DFT results

Ba3La3Cu6O14 (Fmm2, #42) was studied in r²SCAN+rVV10, where its density equals 6.82 g/cm³, its energy above competing phases equals 4 meV/atom, its cohesive energy equals 5.43 eV/atom and its states at Fermi level equals 0.06 per eV per atom. Within r2SCAN, Zn2SiSe4 (I-4, #82) is found to have a volume of 23.3 Å³/atom. Within r2SCAN, Ag4TeSe5 (P1) is found to have a bulk modulus of 14 GPa. Within r2SCAN, SrAu2 (Imma, #74) is found to have a volume of 24.7 Å³/atom. In experiments on it, the volume is 24.15 Å³/atom (diffraction). Within r²SCAN+rVV10, Li5InSe4 (P2_1/m, #11) is found to have a volume of 20.2 Å³/atom. MgCd4Te5 (I-4m2, #119) was studied in r2SCAN, where its electronic permittivity by r2SCAN equals 6.86. A (100)-oriented surface of Zr5RuSb2 (I4/mcm, #140) was studied in r2SCAN, where its surface energy equals 1.17 J/m2. Within HSE06, CsTbZnSe3 (Cmcm, #63) (remark: 4f levels left out) is found to have a computed least direct gap of 3.08 eV and a computed band gap with spin-orbit coupling of 2.96 eV. Within HSE06, Na8Tl7Ni8ScF48 (P312, #149) is found to have a volume of 14.2 Å³/atom. Within r²SCAN+rVV10, CaMgS2 (R-3m, #166) is found to have a formation energy of -2.06 eV/atom. Within r2SCAN, MnCoAl2 (P4/mmm, #123) is found to have a density of 5.63 g/cm³, an energy above competing phases of 20 meV/atom, a cohesive energy of 4.19 eV/atom and a states at Fermi level of 0.33 per eV per atom. Within r²SCAN+rVV10, NaInTe2 (Ibam, #72) (ISPIN = 1) is found to have a formation energy of -0.73 eV/atom. Within HSE06, Mg2CdSe3 (Cc, #9) is found to have a computed least direct gap of 2.84 eV. BaBi2F8 (C2/m) was studied in r²SCAN+rVV10, where its volume equals 14.9 Å³/atom. CaYb2O4 (Pnma, #62) was studied in r2SCAN, where its formation energy equals -3.36 eV/atom. PbZn15Ti16O48 (R3) was studied in HSEsol, where its volume equals 10.1 Å³/atom. Within r2SCAN, TiV3C2As2 (P3m1, #156) is found to have a formation energy of -0.73 eV/atom. Hf2NiAs (P21/m) was studied in r2SCAN, where its formation energy equals -0.86 eV/atom. Within r²SCAN+rVV10, RbMg4As2P (P4/mmm, #123) is found to have a density of 3.02 g/cm³, an energy above competing phases of 26 meV/atom and a cohesive energy of 3.02 eV/atom. Within r2SCAN, a (010)-oriented surface of SrPdGa2 (Cmcm, #63) is found to have a work function of 2.29 eV. Y2Ni2In (P4/mbm, #127) was studied in r2SCAN, where its formation energy equals -0.50 eV/atom. Within HSE06, terbium gallium borate (TbGa3(BO3)4) (R32, #155) (remark: 4f levels left out) is found to have a computed band gap of 6.70 eV. A (0001)-oriented surface of Mo2Ga2C (P-3m1, #164) was studied in r2SCAN, where its work function equals 4.61 eV. Within r2SCAN, the (211) surface of ScCu (Pnma) (remark: perhaps lowered by a distortion) is found to have a surface energy of 1.39 J/m2.